Relaxed structures from a DFT study of Li on Al's site in AlN (P63mc)

They can include metastable forms and reference structures, such as a clean host or a free molecule. Learned potentials proposed many of the starting structures, and made any amorphous part.

A periodic cell (Al31LiN32, charge +4), relaxed in HSE06 with forces of up to 0.28 eV/Å left:
64
Lattice="7.7677 2.6908 -4.9791 -1.5535 8.0724 -4.9791 7.7677 2.6908 4.9791" pbc="T T T"
N 4.649 9.84 -8.005
N 7.766 9.886 -8.049
Al 6.251 8.945 -7.458
N 7.927 5.929 -5.566
N 4.645 6.271 -5.57
N 6.234 8.888 -5.584
N 9.309 8.885 -5.585
N 3.045 8.96 -5.57
N 10.883 11.654 -5.578
N 8.028 4.525 -5.437
Al 6.194 7.136 -5
Al 9.378 7.123 -4.96
Al 3.047 7.212 -4.961
Al 4.65 9.711 -4.99
Al 7.783 9.758 -4.997
Al 10.829 9.821 -4.986
Al 4.266 4.666 -4.851
Al -0.061 7.216 -4.948
Al 12.419 12.227 -4.827
Li 6.744 4.872 -4.1
N 1.577 4.483 -3.08
N 4.742 4.454 -3.099
N 10.86 4.475 -3.057
N 6.255 7.119 -3.127
N 3.122 7.152 -3.078
N 9.326 7.168 -3.083
N 12.412 7.177 -3.078
N 4.668 9.8 -3.097
N 7.758 9.822 -3.089
N 10.869 9.853 -3.092
N 13.989 9.852 -3.041
Al 3.097 3.565 -2.482
N 7.715 4.464 -2.509
Al 1.559 6.268 -2.498
Al 4.687 6.301 -2.471
Al 10.872 6.277 -2.498
Al 6.219 8.944 -2.5
Al 3.109 8.954 -2.5
Al 9.318 8.967 -2.487
Al 12.421 8.957 -2.503
Al 10.822 11.615 -2.471
Al 9.331 3.571 -2.403
Al 7.808 6.324 -2.395
Al 6.176 3.483 -2.274
N 3.141 3.611 -0.614
N 4.665 6.311 -0.592
N 10.813 6.286 -0.604
N 6.203 8.994 -0.586
N 9.271 9.038 -0.581
N 7.753 6.381 -0.539
N 1.354 1.206 -0.411
N 6.139 3.505 -0.37
N 9.398 3.523 -0.439
Al 7.782 4.526 -0.314
Al 3.155 1.892 0.041
Al 10.934 4.511 -0.021
Al 4.591 4.553 -0.002
Al 6.213 7.171 0.037
Al 9.255 7.238 0.016
N 7.765 4.505 1.705
Al 6.224 3.561 1.756
Al 9.307 3.578 1.854
N 10.895 4.497 1.882
Al 7.791 6.221 2.341

A periodic cell (Al31LiN32, charge +3, net moment 1 μB), relaxed in HSE06 with forces of up to 0.41 eV/Å left:
64
Lattice="7.7677 2.6908 -4.9791 -1.5535 8.0724 -4.9791 7.7677 2.6908 4.9791" pbc="T T T"
N 7.763 9.885 -8.088
N 4.657 9.849 -8.008
Al 6.263 8.954 -7.456
N 7.881 5.975 -5.617
N 4.655 6.268 -5.565
N 6.245 8.905 -5.575
N 9.291 8.902 -5.577
N 3.051 8.956 -5.578
N 10.874 11.661 -5.573
N 7.958 4.484 -5.435
Al 6.229 7.136 -5.011
Al 9.341 7.124 -4.969
Al -0.052 7.239 -4.988
Al 3.055 7.208 -4.964
Al 4.649 9.713 -4.991
Al 7.782 9.833 -4.958
Al 10.827 9.822 -4.992
Al 4.277 4.651 -4.858
Al 12.421 12.24 -4.837
Li 6.772 4.886 -4.126
N 1.579 4.492 -3.083
N 4.737 4.454 -3.095
N 10.862 4.481 -3.094
N 6.254 7.124 -3.122
N 3.117 7.16 -3.076
N 9.324 7.165 -3.084
N 12.419 7.173 -3.073
N 4.666 9.81 -3.092
N 7.761 9.854 -3.06
N 10.878 9.853 -3.098
N 13.987 9.855 -3.045
Al 3.096 3.565 -2.48
Al 9.327 3.577 -2.45
N 7.714 4.472 -2.548
Al 1.545 6.278 -2.496
Al 4.682 6.303 -2.477
Al 10.869 6.264 -2.5
Al 6.223 8.945 -2.507
Al 3.095 8.965 -2.5
Al 9.32 8.967 -2.5
Al 12.426 8.958 -2.5
Al 10.831 11.623 -2.479
Al 7.806 6.314 -2.392
Al 6.19 3.499 -2.273
N 1.404 1.112 -0.66
N 9.405 3.522 -0.559
N 3.116 3.6 -0.607
N 4.663 6.3 -0.594
N 10.815 6.269 -0.598
N 6.201 8.983 -0.594
N 9.285 9.028 -0.595
N 7.757 6.366 -0.533
N 6.15 3.514 -0.359
Al 7.835 4.504 -0.263
Al 3.1 1.847 0.004
Al 4.579 4.537 -0.002
Al 10.877 4.472 0.016
Al 6.215 7.167 0.037
Al 9.259 7.236 0.017
N 7.808 4.494 1.717
Al 6.25 3.575 1.776
N 10.887 4.489 1.897
Al 9.299 3.602 2.343
Al 7.794 6.22 2.37

A periodic cell (Al31LiN32, charge +2), relaxed in HSE06 with forces of up to 0.24 eV/Å left:
64
Lattice="7.7677 2.6908 -4.9791 -1.5535 8.0724 -4.9791 7.7677 2.6908 4.9791" pbc="T T T"
N 4.659 9.881 -8.038
N 7.766 9.879 -8.048
Al 3.099 8.98 -7.455
Al 6.218 8.964 -7.434
N 7.78 6.405 -5.608
N 3.112 8.993 -5.55
N 6.219 8.989 -5.556
N 4.636 6.321 -5.548
N 9.347 9.007 -5.548
N 10.915 11.714 -5.522
Al 6.249 7.183 -4.981
Al 9.284 7.216 -4.958
Al 4.713 9.864 -4.966
Al 7.783 9.853 -4.974
Al 3.071 7.23 -4.937
Al 10.875 9.88 -4.947
Al 12.528 12.387 -4.902
Al 4.337 4.701 -4.82
Li 7.822 4.813 -4.703
N 1.578 4.522 -3.079
N 4.658 4.483 -3.051
N 6.21 7.165 -3.09
N 9.33 7.206 -3.054
N 4.671 9.868 -3.06
N 7.753 9.867 -3.062
N 10.871 9.888 -3.051
N 13.964 9.873 -3.052
N 10.883 4.498 -3.044
N 3.119 7.201 -3.049
N 12.444 7.175 -3.022
N 7.777 4.49 -2.87
Al 0.007 3.626 -2.466
Al 6.236 3.597 -2.453
Al 1.567 6.298 -2.458
Al 4.679 6.309 -2.451
Al 7.77 6.294 -2.478
Al 10.861 6.32 -2.453
Al 6.223 8.92 -2.482
Al 9.316 8.994 -2.473
Al 12.425 8.99 -2.468
Al 3.076 3.59 -2.449
Al 9.311 3.589 -2.443
Al 3.137 8.976 -2.43
N 3.096 3.619 -0.559
N 4.64 6.27 -0.565
N 7.78 6.31 -0.596
N 10.866 6.291 -0.561
N 6.213 8.781 -0.579
N 9.299 9.02 -0.563
N 6.172 3.577 -0.541
N 9.378 3.578 -0.541
Al 7.784 4.514 -0.141
Al 4.659 4.528 0.03
Al 10.897 4.498 0.042
Al 6.217 7.07 0.047
Al 9.27 7.194 0.019
Al 7.68 9.691 0.065
Al 3.425 2.005 0.161
N 7.769 4.59 1.738
N 10.852 4.489 1.961
Al 9.232 3.623 2.25
Al 6.303 3.632 2.257
N 7.139 3.2 4.069
N 8.399 3.201 4.067

A periodic cell (Al31LiN32, charge +1, net moment 1 μB), relaxed in HSE06 with forces of up to 0.54 eV/Å left:
64
Lattice="7.7677 2.6908 -4.9791 -1.5535 8.0724 -4.9791 7.7677 2.6908 4.9791" pbc="T T T"
N 7.763 9.873 -8.058
N 4.662 9.877 -8.049
Al 3.102 8.98 -7.468
Al 6.217 8.963 -7.443
N 7.779 6.429 -5.607
N 3.088 8.991 -5.562
N 6.207 8.996 -5.562
N 9.356 9.014 -5.556
N 4.641 6.32 -5.548
N 10.917 11.725 -5.533
Al 6.249 7.197 -4.977
Al 9.287 7.22 -4.961
Al 4.691 9.87 -4.97
Al 7.781 9.858 -4.982
Al 10.888 9.891 -4.955
Al 4.413 4.666 -4.852
Al 3.072 7.224 -4.943
Al 12.545 12.457 -4.939
Li 7.774 4.773 -4.743
N 1.578 4.516 -3.081
N 4.664 4.479 -3.062
N 10.875 4.492 -3.058
N 3.117 7.193 -3.053
N 6.21 7.166 -3.084
N 9.339 7.202 -3.055
N 4.664 9.858 -3.081
N 7.754 9.853 -3.088
N 10.88 9.881 -3.056
N 13.969 9.867 -3.055
N 12.462 7.158 -3.002
N 7.773 4.497 -2.867
Al 0.01 3.611 -2.464
Al 3.081 3.59 -2.456
Al 6.242 3.594 -2.46
Al 9.301 3.588 -2.46
Al 1.558 6.295 -2.466
Al 4.679 6.299 -2.451
Al 7.773 6.29 -2.478
Al 10.868 6.305 -2.454
Al 6.217 8.934 -2.475
Al 9.315 8.994 -2.484
Al 12.434 8.981 -2.47
Al 3.132 8.978 -2.446
N 3.098 3.621 -0.559
N 6.176 3.576 -0.555
N 9.377 3.575 -0.562
N 4.647 6.257 -0.561
N 7.786 6.307 -0.591
N 10.878 6.289 -0.557
N 6.212 8.786 -0.582
N 9.296 9.026 -0.574
Al 7.787 4.503 -0.129
Al 4.672 4.507 0.047
Al 10.886 4.486 0.049
Al 6.222 7.081 0.044
Al 9.277 7.205 0.017
Al 7.663 9.757 0.029
Al 3.333 1.965 0.122
N 7.771 4.57 1.749
N 10.837 4.479 1.972
Al 6.333 3.604 2.371
Al 9.208 3.596 2.359
N 8.486 3.272 4.149
N 7.072 3.272 4.153

A periodic cell (Al31LiN32, net moment 2 μB), relaxed in HSE06 with forces of up to 0.19 eV/Å left:
64
Lattice="7.7677 2.6908 -4.9791 -1.5535 8.0724 -4.9791 7.7677 2.6908 4.9791" pbc="T T T"
N 4.655 9.855 -8.055
N 7.768 9.852 -8.049
Al 3.103 8.964 -7.46
Al 6.208 8.97 -7.469
N 4.648 6.277 -5.561
N 7.763 6.509 -5.639
N 3.131 8.97 -5.561
N 6.214 8.977 -5.566
N 9.322 8.964 -5.568
N 10.866 11.64 -5.564
Li 7.783 4.38 -5.145
Al 0.001 7.19 -4.979
Al 3.094 7.177 -4.978
Al 4.659 9.873 -4.97
Al 7.769 9.86 -4.97
Al 10.877 9.869 -4.968
Al 12.421 12.577 -4.983
Al 6.145 7.205 -4.949
Al 9.388 7.191 -4.947
N 1.554 4.484 -3.083
N 4.642 4.489 -3.069
N 10.89 4.486 -3.069
N 3.104 7.176 -3.077
N 6.202 7.179 -3.066
N 9.326 7.175 -3.068
N 12.426 7.179 -3.077
N 4.665 9.869 -3.077
N 7.767 9.863 -3.078
N 10.87 9.863 -3.072
N 13.966 9.87 -3.084
N 7.768 4.486 -2.849
Al 3.1 3.58 -2.487
Al 6.162 3.559 -2.494
Al 9.374 3.558 -2.484
Al 1.557 6.272 -2.492
Al 4.646 6.273 -2.478
Al 7.765 6.336 -2.461
Al 10.886 6.272 -2.473
Al 3.118 8.97 -2.48
Al 6.211 8.986 -2.476
Al 9.321 8.978 -2.474
Al 12.421 8.965 -2.482
N 1.649 0.855 -0.591
N 3.122 3.582 -0.583
N 6.216 3.589 -0.588
N 9.324 3.581 -0.581
N 13.883 6.239 -0.589
N 4.655 6.276 -0.583
N 7.757 6.277 -0.567
N 10.85 6.273 -0.584
N 6.213 8.969 -0.583
N 9.321 8.954 -0.583
Al 3.112 1.777 0.004
Al 4.669 4.485 0.01
Al 7.768 4.473 0.013
Al 10.882 4.485 0.005
Al 6.195 7.187 0
Al 9.324 7.176 0.001
Al 12.423 7.161 0.001
N 7.767 4.479 1.92
N 10.875 4.484 1.9
Al 7.76 6.279 2.418
Al 6.206 3.587 2.544
Al 9.331 3.585 2.532

A periodic cell (Al31LiN32, charge -1, net moment 1 μB), relaxed in HSE06 with forces of up to 0.16 eV/Å left:
64
Lattice="7.7677 2.6908 -4.9791 -1.5535 8.0724 -4.9791 7.7677 2.6908 4.9791" pbc="T T T"
N 4.649 9.848 -8.057
N 7.765 9.845 -8.052
Al 6.207 8.959 -7.462
N 4.645 6.28 -5.562
N 7.758 6.395 -5.572
N 3.122 8.974 -5.564
N 6.199 8.988 -5.567
N 9.333 8.98 -5.566
N 10.867 11.635 -5.566
Li 7.754 4.481 -5.143
Al -0.002 7.185 -4.985
Al 3.093 7.177 -4.983
Al 6.217 7.174 -4.988
Al 9.299 7.169 -4.987
Al 4.658 9.871 -4.977
Al 7.765 9.854 -4.982
Al 10.871 9.862 -4.972
Al 12.417 12.57 -4.987
N 1.539 4.474 -3.082
N 4.634 4.489 -3.076
N 10.886 4.488 -3.074
N 3.094 7.177 -3.08
N 6.19 7.188 -3.076
N 9.326 7.184 -3.078
N 12.423 7.179 -3.084
N 4.657 9.874 -3.083
N 7.76 9.864 -3.085
N 10.868 9.862 -3.071
N 13.97 9.86 -3.083
N 7.762 4.483 -2.86
Al 3.087 3.58 -2.487
Al 6.155 3.556 -2.506
Al 9.368 3.555 -2.5
Al 1.55 6.261 -2.483
Al 4.647 6.279 -2.491
Al 7.759 6.337 -2.505
Al 10.875 6.281 -2.484
Al 3.114 8.971 -2.483
Al 6.205 8.982 -2.486
Al 9.313 8.974 -2.481
Al 12.424 8.965 -2.48
Al 10.861 11.654 -2.481
Al -0.012 3.581 -2.437
N 1.651 0.833 -0.593
N 3.106 3.587 -0.588
N 6.205 3.593 -0.596
N 9.32 3.583 -0.592
N 13.872 6.219 -0.593
N 4.655 6.276 -0.59
N 7.753 6.274 -0.596
N 10.845 6.274 -0.589
N 9.319 8.944 -0.585
N 6.208 8.96 -0.588
Al 3.091 1.781 -0.007
Al 4.648 4.485 0
Al 7.763 4.481 0.009
Al 10.879 4.484 -0.004
Al 6.203 7.176 0.002
Al 9.309 7.165 0.003
Al 12.426 7.162 -0.009
N 7.762 4.482 1.906
N 10.868 4.482 1.893
Al 6.209 3.591 2.542
Al 9.314 3.586 2.539

A periodic cell (Al31LiN32, charge -2), relaxed in HSE06 with forces of up to 0.16 eV/Å left:
64
Lattice="7.7677 2.6908 -4.9791 -1.5535 8.0724 -4.9791 7.7677 2.6908 4.9791" pbc="T T T"
N 4.655 9.859 -8.051
N 7.77 9.855 -8.046
Al 3.102 8.977 -7.455
Al 6.212 8.968 -7.459
N 4.651 6.284 -5.557
N 7.765 6.395 -5.596
N 3.125 8.974 -5.556
N 6.204 8.988 -5.561
N 9.341 8.976 -5.557
N 10.878 11.638 -5.558
Li 7.768 4.489 -4.954
Al 0 7.201 -4.981
Al 3.098 7.18 -4.976
Al 6.236 7.168 -4.983
Al 9.296 7.159 -4.982
Al 4.661 9.876 -4.969
Al 7.773 9.86 -4.978
Al 10.879 9.864 -4.967
Al 12.429 12.587 -4.982
N 1.555 4.483 -3.078
N 4.649 4.487 -3.071
N 10.885 4.487 -3.067
N 3.103 7.177 -3.073
N 6.206 7.182 -3.071
N 9.323 7.183 -3.071
N 12.42 7.186 -3.081
N 4.664 9.865 -3.078
N 7.763 9.86 -3.083
N 10.869 9.869 -3.063
N 13.968 9.867 -3.081
N 7.768 4.484 -2.934
Al 3.103 3.585 -2.483
Al 6.233 3.598 -2.505
Al 9.303 3.597 -2.501
Al 1.551 6.27 -2.476
Al 4.662 6.277 -2.491
Al 7.767 6.254 -2.504
Al 10.874 6.28 -2.48
Al 3.114 8.975 -2.477
Al 6.213 8.972 -2.482
Al 9.312 8.969 -2.475
Al 12.428 8.969 -2.476
Al -0.004 3.577 -2.447
N 1.658 0.835 -0.618
N 3.109 3.588 -0.582
N 6.192 3.582 -0.579
N 9.344 3.574 -0.577
N 13.874 6.222 -0.617
N 4.661 6.278 -0.588
N 7.759 6.299 -0.579
N 10.851 6.278 -0.583
N 6.213 8.966 -0.582
N 9.325 8.951 -0.577
Al 3.083 1.779 -0.002
Al 4.656 4.482 0.005
Al 7.768 4.484 -0.041
Al 10.883 4.483 0.001
Al 6.213 7.18 0.006
Al 9.311 7.169 0.009
Al 12.443 7.162 -0.005
N 7.764 4.486 1.875
N 10.878 4.49 1.895
Al 6.22 3.596 2.531
Al 9.312 3.593 2.527

A periodic cell (Al31LiN32, charge -1, net moment 1 μB), relaxed in HSE06 with forces of up to 0.12 eV/Å left:
64
Lattice="7.7677 2.6908 -4.9791 -1.5535 8.0724 -4.9791 7.7677 2.6908 4.9791" pbc="T T T"
N 4.662 9.865 -8.04
N 7.772 9.855 -8.047
Al 6.222 8.965 -7.453
Al 3.103 8.975 -7.448
N 4.655 6.29 -5.56
N 7.755 6.391 -5.599
N 3.122 8.971 -5.555
N 6.206 8.992 -5.56
N 9.342 8.984 -5.559
N 10.885 11.655 -5.561
Al 0.014 7.195 -4.977
Al 3.099 7.184 -4.971
Al 6.234 7.18 -4.979
Al 9.294 7.168 -4.98
Al 4.659 9.868 -4.974
Al 7.774 9.862 -4.976
Al 10.882 9.86 -4.962
Al 4.61 4.525 -4.943
Li 7.913 4.564 -4.917
Al 12.451 12.504 -4.939
N 1.563 4.485 -3.078
N 4.658 4.49 -3.061
N 10.877 4.483 -3.071
N 3.104 7.183 -3.069
N 6.205 7.179 -3.07
N 9.324 7.176 -3.071
N 12.42 7.193 -3.08
N 4.668 9.861 -3.076
N 7.766 9.863 -3.083
N 10.865 9.872 -3.064
N 13.974 9.867 -3.083
N 7.753 4.476 -2.946
Al 0.002 3.588 -2.454
Al 3.103 3.583 -2.478
Al 6.23 3.597 -2.467
Al 9.299 3.592 -2.496
Al 1.552 6.273 -2.478
Al 4.662 6.287 -2.481
Al 7.764 6.256 -2.5
Al 10.873 6.275 -2.495
Al 3.107 8.979 -2.487
Al 6.225 8.965 -2.486
Al 9.31 8.964 -2.477
Al 12.427 8.983 -2.481
N 13.783 6.169 -0.662
N 1.65 0.833 -0.619
N 3.1 3.59 -0.584
N 6.196 3.587 -0.553
N 9.346 3.577 -0.576
N 4.665 6.28 -0.583
N 7.771 6.292 -0.579
N 10.87 6.277 -0.592
N 6.225 8.963 -0.584
N 9.335 8.95 -0.579
Al 3.087 1.781 -0.004
Al 4.643 4.484 0.001
Al 7.78 4.486 -0.033
Al 10.88 4.484 0.005
Al 6.225 7.172 0.006
Al 9.315 7.173 0.011
N 7.771 4.487 1.888
N 10.885 4.49 1.895
Al 6.221 3.597 2.423
Al 9.325 3.589 2.527

A periodic cell (Al31LiN32, charge +2, net moment 2 μB), relaxed in HSE06 with forces of up to 0.31 eV/Å left:
64
Lattice="7.7677 2.6908 -4.9791 -1.5535 8.0724 -4.9791 7.7677 2.6908 4.9791" pbc="T T T"
N 4.658 9.884 -8.054
N 7.765 9.88 -8.062
Al 3.099 8.976 -7.464
Al 6.217 8.962 -7.446
N 4.639 6.32 -5.55
N 7.778 6.424 -5.606
N 3.097 8.989 -5.562
N 6.209 8.992 -5.57
N 9.347 9.006 -5.56
N 10.915 11.711 -5.539
Al 6.248 7.19 -4.982
Al 9.287 7.213 -4.961
Al 7.779 9.846 -4.989
Al 4.697 9.859 -4.978
Al 10.875 9.875 -4.955
Al 3.075 7.225 -4.944
Al 12.516 12.388 -4.918
Al 4.381 4.685 -4.832
Li 7.778 4.832 -4.67
N 1.576 4.512 -3.079
N 4.659 4.48 -3.052
N 3.118 7.192 -3.057
N 6.213 7.162 -3.087
N 9.336 7.198 -3.054
N 4.669 9.847 -3.079
N 7.758 9.844 -3.083
N 10.877 9.884 -3.059
N 13.966 9.87 -3.06
N 10.881 4.495 -3.046
N 12.452 7.168 -3.016
N 7.774 4.498 -2.825
Al 0.006 3.616 -2.46
Al 3.078 3.589 -2.45
Al 1.566 6.29 -2.468
Al 4.68 6.304 -2.455
Al 7.774 6.299 -2.463
Al 10.867 6.313 -2.453
Al 6.221 8.923 -2.491
Al 9.325 8.984 -2.487
Al 12.431 8.987 -2.47
Al 6.234 3.599 -2.449
Al 9.311 3.592 -2.446
Al 3.13 8.968 -2.449
N 14.904 6.01 -0.781
N 3.098 3.619 -0.56
N 4.646 6.27 -0.567
N 7.785 6.316 -0.579
N 10.879 6.292 -0.559
N 6.212 8.808 -0.591
N 9.302 9.019 -0.577
N 6.169 3.576 -0.535
N 9.382 3.577 -0.536
Al 7.782 4.51 -0.146
Al 4.657 4.523 0.031
Al 10.901 4.496 0.036
Al 6.219 7.083 0.042
Al 9.283 7.194 0.023
Al 3.385 1.989 0.146
Al 7.693 9.682 0.053
N 7.771 4.559 1.763
N 10.847 4.482 1.96
Al 6.294 3.592 2.239
Al 9.245 3.582 2.223
N 8.401 3.318 4.196

A periodic cell (Al31LiN32, charge +2), relaxed in HSE06 with forces of up to 0.23 eV/Å left:
64
Lattice="7.7677 2.6908 -4.9791 -1.5535 8.0724 -4.9791 7.7677 2.6908 4.9791" pbc="T T T"
N 7.769 9.884 -8.054
N 4.662 9.888 -8.044
Al 3.103 8.981 -7.462
Al 6.22 8.969 -7.439
N 7.777 6.401 -5.607
N 3.111 8.996 -5.556
N 6.219 8.989 -5.56
N 4.636 6.322 -5.547
N 9.345 9.007 -5.55
N 10.91 11.717 -5.525
Al 6.246 7.187 -4.979
Al 9.283 7.215 -4.957
Al 4.711 9.864 -4.966
Al 7.781 9.852 -4.976
Al 3.072 7.233 -4.936
Al 10.876 9.883 -4.948
Al 12.53 12.393 -4.912
Al 4.343 4.7 -4.82
Li 7.781 4.787 -4.724
N 1.575 4.52 -3.079
N 6.21 7.159 -3.09
N 9.334 7.21 -3.054
N 4.675 9.868 -3.059
N 7.747 9.864 -3.061
N 10.876 9.887 -3.051
N 13.969 9.877 -3.053
N 4.661 4.479 -3.05
N 10.883 4.494 -3.043
N 3.119 7.2 -3.048
N 12.442 7.176 -3.013
N 7.775 4.487 -2.872
Al 0.006 3.625 -2.466
Al 1.564 6.297 -2.46
Al 7.775 6.293 -2.482
Al 6.221 8.913 -2.479
Al 9.318 9 -2.475
Al 12.431 8.995 -2.467
Al 3.075 3.595 -2.445
Al 6.235 3.598 -2.444
Al 9.311 3.592 -2.442
Al 4.679 6.306 -2.448
Al 10.858 6.315 -2.449
Al 3.139 8.976 -2.432
N 3.099 3.622 -0.554
N 4.64 6.267 -0.562
N 7.78 6.31 -0.6
N 10.869 6.29 -0.558
N 6.215 8.779 -0.58
N 9.305 9.02 -0.568
N 6.177 3.578 -0.534
N 9.375 3.576 -0.539
Al 7.787 4.517 -0.137
Al 4.662 4.527 0.038
Al 10.894 4.496 0.045
Al 6.218 7.072 0.047
Al 9.27 7.197 0.018
Al 7.682 9.697 0.054
Al 3.417 2.001 0.158
N 7.769 4.588 1.744
N 10.851 4.494 1.967
Al 6.303 3.633 2.273
Al 9.233 3.622 2.262
N 7.141 3.201 4.066
N 8.404 3.201 4.061

A periodic cell (Al31LiN32, charge +4), relaxed in DD-RSH-CAM with forces of up to 0.25 eV/Å left:
64
Lattice="7.7677 2.6908 -4.9791 -1.5535 8.0724 -4.9791 7.7677 2.6908 4.9791" pbc="T T T"
N 4.649 9.838 -8.003
N 7.763 9.887 -8.043
Al 6.25 8.939 -7.455
N 7.942 5.928 -5.568
N 4.641 6.272 -5.569
N 6.232 8.886 -5.586
N 9.312 8.883 -5.587
N 3.039 8.959 -5.572
N 10.884 11.648 -5.58
N 8.047 4.534 -5.431
Al 6.183 7.14 -4.991
Al 9.381 7.122 -4.956
Al 3.041 7.214 -4.96
Al 4.645 9.709 -4.996
Al 7.785 9.752 -5.002
Al 10.83 9.817 -4.983
Al -0.064 7.208 -4.939
Al 4.264 4.671 -4.843
Al 12.417 12.216 -4.823
Li 6.761 4.874 -4.097
N 1.576 4.479 -3.081
N 4.737 4.454 -3.094
N 10.864 4.478 -3.053
N 6.253 7.121 -3.12
N 3.118 7.151 -3.077
N 9.326 7.166 -3.078
N 12.411 7.177 -3.087
N 4.665 9.802 -3.108
N 7.756 9.824 -3.098
N 10.868 9.853 -3.09
N 13.989 9.849 -3.041
Al 3.093 3.559 -2.477
N 7.717 4.464 -2.5
Al 1.557 6.264 -2.498
Al 4.683 6.301 -2.47
Al 10.875 6.28 -2.494
Al 3.112 8.954 -2.499
Al 6.216 8.954 -2.503
Al 9.315 8.969 -2.491
Al 12.422 8.954 -2.503
Al 10.819 11.616 -2.471
Al 9.333 3.573 -2.399
Al 7.807 6.325 -2.392
Al 6.175 3.484 -2.276
N 3.142 3.611 -0.613
N 4.668 6.31 -0.592
N 10.815 6.29 -0.601
N 6.202 8.993 -0.587
N 9.268 9.039 -0.584
N 7.753 6.383 -0.54
N 1.357 1.222 -0.393
N 6.138 3.504 -0.371
N 9.399 3.521 -0.436
Al 7.782 4.527 -0.323
Al 3.156 1.896 0.046
Al 10.938 4.511 -0.026
Al 4.589 4.552 -0.006
Al 6.216 7.171 0.039
Al 9.253 7.238 0.018
Al 6.225 3.564 1.739
N 7.766 4.506 1.694
Al 9.306 3.578 1.826
N 10.894 4.496 1.874
Al 7.791 6.214 2.344

A periodic cell (Al31LiN32, charge +3, net moment 1 μB), relaxed in DD-RSH-CAM with forces of up to 0.26 eV/Å left:
64
Lattice="7.7677 2.6908 -4.9791 -1.5535 8.0724 -4.9791 7.7677 2.6908 4.9791" pbc="T T T"
N 7.762 9.883 -8.082
N 4.655 9.841 -8.003
Al 6.263 8.949 -7.452
N 7.898 5.982 -5.627
N 4.647 6.271 -5.563
N 6.244 8.902 -5.573
N 9.292 8.898 -5.572
N 3.046 8.96 -5.574
N 10.872 11.653 -5.568
N 7.985 4.505 -5.439
Al 6.222 7.136 -5.007
Al 9.349 7.119 -4.965
Al -0.063 7.241 -4.98
Al 3.046 7.216 -4.96
Al 4.646 9.716 -4.995
Al 7.783 9.833 -4.958
Al 10.823 9.816 -4.985
Al 4.262 4.665 -4.846
Al 12.417 12.204 -4.821
Li 6.796 4.888 -4.131
N 1.578 4.493 -3.087
N 4.732 4.461 -3.093
N 10.864 4.481 -3.086
N 6.254 7.125 -3.122
N 3.117 7.16 -3.073
N 9.325 7.165 -3.079
N 12.417 7.176 -3.085
N 4.666 9.807 -3.102
N 7.761 9.856 -3.06
N 10.874 9.851 -3.09
N 13.988 9.853 -3.049
Al 3.091 3.561 -2.481
N 7.716 4.473 -2.549
Al 1.545 6.276 -2.492
Al 4.686 6.306 -2.473
Al 10.873 6.267 -2.499
Al 6.221 8.95 -2.506
Al 3.099 8.967 -2.496
Al 9.315 8.965 -2.492
Al 12.427 8.955 -2.5
Al 10.826 11.621 -2.473
Al 9.325 3.577 -2.447
Al 7.805 6.312 -2.391
Al 6.194 3.503 -2.289
N 1.417 1.126 -0.669
N 9.408 3.522 -0.559
N 3.122 3.605 -0.611
N 4.66 6.3 -0.591
N 10.817 6.275 -0.596
N 6.197 8.977 -0.59
N 9.279 9.032 -0.587
N 7.76 6.362 -0.538
N 6.153 3.513 -0.377
Al 7.837 4.502 -0.268
Al 3.099 1.859 0.013
Al 4.584 4.534 -0.007
Al 10.879 4.474 0.017
Al 6.221 7.157 0.033
Al 9.254 7.234 0.016
Al 6.242 3.57 1.738
N 7.8 4.489 1.711
N 10.886 4.486 1.897
Al 9.293 3.606 2.34
Al 7.794 6.214 2.365

A periodic cell (Al31LiN32, charge +2), relaxed in DD-RSH-CAM with forces of up to 0.18 eV/Å left:
64
Lattice="7.7677 2.6908 -4.9791 -1.5535 8.0724 -4.9791 7.7677 2.6908 4.9791" pbc="T T T"
N 7.763 9.88 -8.052
N 4.665 9.882 -8.044
Al 3.099 8.984 -7.464
Al 6.22 8.963 -7.432
N 7.779 6.414 -5.608
N 3.112 8.999 -5.559
N 6.219 8.99 -5.557
N 9.348 9.01 -5.553
N 4.633 6.321 -5.545
N 10.913 11.713 -5.532
Al 6.247 7.187 -4.977
Al 9.284 7.22 -4.958
Al 4.714 9.863 -4.97
Al 7.783 9.853 -4.979
Al 3.069 7.239 -4.94
Al 10.876 9.882 -4.947
Al 12.526 12.385 -4.909
Al 4.333 4.704 -4.812
Li 7.81 4.818 -4.699
N 1.578 4.518 -3.079
N 3.117 7.198 -3.053
N 6.212 7.155 -3.087
N 9.332 7.204 -3.053
N 4.675 9.866 -3.067
N 7.748 9.861 -3.068
N 10.874 9.888 -3.051
N 13.965 9.872 -3.051
N 4.66 4.485 -3.048
N 10.884 4.5 -3.04
N 12.445 7.175 -3.022
N 7.775 4.487 -2.861
Al 0.006 3.625 -2.465
Al 1.564 6.296 -2.463
Al 7.774 6.291 -2.471
Al 6.221 8.911 -2.482
Al 9.317 8.994 -2.48
Al 12.427 8.99 -2.465
Al 3.077 3.592 -2.444
Al 6.235 3.594 -2.446
Al 9.312 3.589 -2.441
Al 4.676 6.309 -2.447
Al 10.863 6.321 -2.447
Al 3.139 8.975 -2.437
N 3.097 3.621 -0.555
N 4.642 6.27 -0.563
N 7.777 6.309 -0.593
N 10.864 6.297 -0.557
N 6.214 8.778 -0.577
N 9.302 9.02 -0.571
N 6.174 3.579 -0.535
N 9.378 3.58 -0.54
Al 7.786 4.515 -0.137
Al 4.659 4.53 0.031
Al 10.899 4.499 0.04
Al 6.216 7.073 0.049
Al 9.265 7.195 0.021
Al 7.681 9.689 0.06
Al 3.434 2.011 0.167
N 7.77 4.587 1.74
N 10.848 4.493 1.959
Al 6.306 3.63 2.262
Al 9.23 3.618 2.251
N 7.147 3.19 4.064
N 8.395 3.192 4.063
